Simulation summary

Compound, Space group, System, Functional, Remark, Result, measured
Nb4CoPtAl6, P-3m1, -, r²SCAN, -, unit-cell parameter a 5.155 angstrom; unit-cell edge length c 7.876 angstrom; density ρ 7.214 g/cm³; average nearest-neighbor distance ⟨d_NN⟩ 2.561 angstrom; minimum first-shell distance around Al 2.421 angstrom; longest center-to-vertex distance in the Al coordination polyhedron 2.984 angstrom, -
C34H28N4, "C2/m, #12", at 1.5 GPa, rVV10, -, cell volume per atom 8.8 Å3/atom, "C34H28N4 (C2/m) at ambient pressure: volume = 10.25 Å³/atom (296 K, diffraction)"
Pb2SrCaTe4, P2/m, -, HSE06, -, average electron effective mass 0.21 m0, -
triclinic WO3, "P-1, #2", -, PBEsol, -, unit-cell parameter a 7.492 angstrom; cell parameter along the b axis 7.600 angstrom; unit-cell edge length c 7.704 angstrom; density ρ 7.021 g/cm³; average nearest-neighbor distance ⟨d_NN⟩ 1.809 angstrom, "a = 7.309, b = 7.522, c = 7.678 Å (diffraction, on the paper's own axes), density = 7.16 g/cm³ (triclinic)"
Ba2SiTeSe3, "P2_1/m, #11", -, r²SCAN, -, formation energy from the elements -1.62 eV/atom, -
Cs2SiH6, "Fm-3m, #225", under uniaxial strain of -1% in the [001] direction, LDA, -, average electron effective mass 0.41 m0, -
A15 V3Sn, -, ε_biax = -1% in the (111) plane, HSE12s, -, cell volume per atom 14.7 Å3/atom, unstrained V3Sn (Pm-3n): volume = 15.23 Å³/atom (diffraction)
C16H8Br8GaS4Se8, C2/c, +0.5% uniaxial strain along [001], r2SCAN+D3(BJ), -, longest center-to-vertex distance in the C coordination polyhedron 1.358 angstrom, -
Zn6Se4TeS, "C222, #21", -, PBEsol, -, average electron effective mass 0.10 m0, -
Ti4Co3IrBi4, P-43m, -, PET-OMat-S (machine-learned potential), -, formation energy from the elements -0.32 eV/atom, -
C23H25NO4, P-1, at 2 GPa, HSE06+D3(BJ), doubtful: the cell isn't fully relaxed, lowest optical phonon frequency at Γ (imaginary shown as negative) 44.87 cm⁻¹, -
Pd2PSb2Cl, P21, -, PBEsol, -, electronic DOS in a window of about ±0.4 eV centered on the Fermi energy 0.292 states/eV per atom, -